- rhombohedral Na$_{3}$TbTl$_{4}$ [R32]: DFT-r2SCAN density 8.28 g cm⁻³, N(E$_{F}$) 0.422 per eV per atom
- rhombohedral SrSiF$_{6}$ [R-3m]: r2SCAN, quasi-harmonic to first order r2SCAN-calculated average linear thermal expansivity at T = 300 K 21.6 ppm/°C, Grüneisen γ (300 K, r²SCAN) 1.61
- tetragonal CsPt$_{4}$Ge$_{3}$ [P4/mmm]: r2SCAN+rVV10, from the Fermi surface ⟨ħω_p⟩ 3.60 eV
- hexagonal Hf$_{2}$NiBeSi$_{2}$ [P-6m2]: DFT-r2SCAN average volume per atom 15 A^3/atom
- tetragonal SrPtN [P4/mmm]: DFT-PBE average volume per atom 19 A^3/atom
- orthorhombic YSn$_{2}$ [Cmcm]: linear response in r2SCAN λ$_{e}$-ph 0.43
- hexagonal Mn$_{2}$BiSb [P-6m2]: DFT-r2SCAN current spin polarisation (positive for majority spin) 66 %
- monoclinic Cs$_{2}$GaIBr$_{6}$ [C2/c]: r2SCAN+rVV10 modulus of elasticity in shear 4.5 GPa, Young's modulus E 11.9 GPa
- Na24BeTe7F12 [Amm2]: DFT-r2SCAN formation energy from the elements -2.1 eV/atom
- ScTa3N6 [R-3]: DFT-r2SCAN formation energy from the elements -1.4 eV/atom
- Na3PO4 [Pnma]: DFT-r2SCAN formation energy from the elements -2.3 eV/atom; vs expt.: Na3PO4 (tetragonal, P-421c): formation enthalpy -1917 kJ/mol, or -2.484 eV/atom (298 K)
- cubic CsAlSiO$_{4}$ [F-43m]: DFT-HSE06 calculated E$_{g}$ (direct) 6.54 eV, density 3.57 g cm⁻³, energy relative to competing phases 45 meV/atom
- 3R-AgCrO$_{2}$: r2SCAN+U+rVV10 average volume per atom 12 A^3/atom; vs expt.: volume 11.90 Å³/atom (diffraction)
- orthorhombic Ta$_{2}$Ni$_{3}$P$_{3}$ [Amm2]: DFT-PBEsol density 9.71 g cm⁻³, N(E$_{F}$) 0.37 per eV per atom
- trigonal NaIn$_{2}$S$_{3}$ [P-3m1]: r2SCAN+rVV10 net magnetic moment μ 0.0 μB per atom
- monoclinic SrCrMoS$_{4}$ [Pm]: DFT-HSE06 calculated band gap E$_{g}$ 1.6 eV
- tetragonal Na$_{2}$AlBS$_{4}$ [I-4]: r2SCAN+rVV10 calculated band gap E$_{g}$ 4.1 eV
- Nd4Ti3O12 [R-3]: r2SCAN, of the electrons alone, at long wavelengths refractive index (RI) 2.334, linear birefringence 0.162
- orthorhombic YRe$_{2}$AlC [Cmcm]: DFT-r2SCAN density 10.32 g cm⁻³, energy relative to competing phases 79 meV/atom, energy of cohesion 6.44 eV/atom, N(E$_{F}$) 0.45 per eV per atom
- PdAl2 [Fm-3m]: DFT-r2SCAN calculated band gap E$_{g}$ 0.0 eV
- monoclinic Na$_{2}$Zn$_{2}$O$_{3}$ [P2$_{1}$/c]: DFT-r2SCAN ratio of the largest to the smallest principal lattice thermal conductivity at 300 K calculated with r2SCAN 1.4, κ$_{lat}$ along the lowest-conductivity axis (T = 300 K, r²SCAN) 1.84 W m-1 K-1, average frequency-normalised phonon broadening at 300 K at the r2SCAN level 5.5 %, maximum directional lattice thermal conductivity at 300 K from the Boltzmann transport equation with r2SCAN 2.61 W m-1 K-1, Λ$_{50}$ at 300 K (phonon BTE, r2SCAN) 3.0 nm, r2SCAN-BTE orientationally averaged lattice thermal conductivity at 300 K in the isotopically pure limit 2.15 W m-1 K-1
- monoclinic RbSbS$_{2}$ [C2/c]: DFT-r2SCAN density 3.41 g cm⁻³, energy relative to competing phases -29 meV/atom, energy of cohesion 3.16 eV/atom
- cubic Cs$_{2}$PbF$_{6}$ [Fm-3m]: DFT-r2SCAN maximum phonon frequency ω$_{max}$ at the Gamma point (no NAC) 504 cm^-1, frequency of the most intense IR-active mode 483 cm^-1, ratio of strongest-line to total infrared intensity (I$_{max}$/I$_{tot}$) 47 %, maximum IR mode intensity 525 km/mol per formula unit, summed intensity of all IR-active modes per unit volume 5.70 km/mol per Å³
- triclinic CuNbO$_{3}$F [P-1]: DFT-r2SCAN average volume per atom 12 A^3/atom; vs expt.: volume 12.44 Å³/atom (diffraction)